Rh<sub>4</sub>CuAl<sub>3</sub> (space group No. 166) by PET-MAD-S 1.6 (machine-learned potential) => bulk modulus B<sub>0</sub> 188 GPa
Co<sub>5</sub>Pd<sub>4</sub>Ni (space group No. 156), +2% uniaxial strain along [1-100] by PBEsol (remark: doubtful) => magnetic moment per atom 1.09 μB per atom
Al<sub>3</sub>B<sub>4</sub>P<sub>5</sub>As<sub>2</sub> (space group No. 44), -0.75% biaxial strain in the (010) plane by PBEsol => mean atomic volume 15.4 Å³/atom
NiAg<sub>5</sub>In<sub>4</sub> (space group No. 12) by r²SCAN+rVV10 => heat of formation 0.02 eV atom⁻¹
PbSe (space group R3m) by PET-MAD-S 1.6 (machine-learned potential) => mean atomic volume 35.5 Å³/atom [measured: PbSe (Fm-3m): volume = 28.45 Å³/atom (120 K, diffraction)]
Au2GaSn2 (space group Cmc21), +2.4% uniaxial strain along [010], other dimensions held by r2SCAN => average nearest-neighbor distance ⟨d<sub>NN</sub>⟩ 2.703 angstrom, shortest Ga–neighbor distance in the first coordination shell 2.643 angstrom, first-shell Ga bond distance (max.) 2.781 angstrom
ordered Sn<sub>1.25</sub>Si<sub>0.75</sub>Pb (space group No. 156), at 2 GPa by LAK => electronic density of states near the Fermi level (within about 0.4 eV) 0.163 states/eV per atom
SrO (space group No. 194), +2% biaxial strain in the (11-20) plane, other dimensions held by PBEsol => lowest photon energy hν with α ≥ 10 μm⁻¹ 3.626 eV, optical reflectivity at a wavelength of 589 nm 13.05 %, optical constant n at 589 nm 2.131, imaginary part of the refractive index at 589 nm 0.000, optical constant n at 193 nm 2.138, imaginary part of the refractive index at 193 nm 0.565 [measured: unstrained SrO (Fm-3m): refractive index = 1.8695 (at 600 nm)]
TaNb<sub>10</sub> (space group No. 12) by r2SCAN => cell parameter a 16.80 angstrom, length of lattice vector b 3.296 angstrom, lattice constant c 7.408 angstrom, calculated density 9.321 g cm⁻³, average nearest-neighbor distance ⟨d<sub>NN</sub>⟩ 2.847 angstrom, angle β between the conventional lattice vectors a and c 105.5 °
ordered ZnS<sub>0.5</sub>Se<sub>0.5</sub> (space group No. 8), +0.5% uniaxial strain along [100] by r2SCAN => mean atomic volume 21.2 Å³/atom
ordered Sc<sub>4</sub>Al<sub>0.5</sub>In<sub>0.5</sub>BiN<sub>2</sub> (space group No. 44), +2% biaxial strain in the (001) plane by PET-OMAD-S (machine-learned potential) => E(ε) − E(0) 8.040 meV per atom, average in-plane stress (tensile positive) 3.679 GPa
Fe<sub>5</sub>Ga (space group No. 164) by PBEsol => mean atomic volume 11.5 Å³/atom
LiCd<sub>2</sub>InSe<sub>4</sub> (space group No. 121), +1.5% biaxial strain in the (001) plane by r2SCAN => m<sub>e</sub>* 0.17 m_e
ZnMgSe2 (space group Cm), Pm order by HSE06 => calculated VBM–CBM gap 2.72 eV
MgAg<sub>2</sub>GeTe<sub>4</sub> (space group No. 40) by r2SCAN => mean atomic volume 31.9 Å³/atom
ScHfN (space group No. 187), at 10 GPa by SCAN+rVV10 => electronic density of states near the Fermi level (within about 0.2 eV) 0.327 states/eV per atom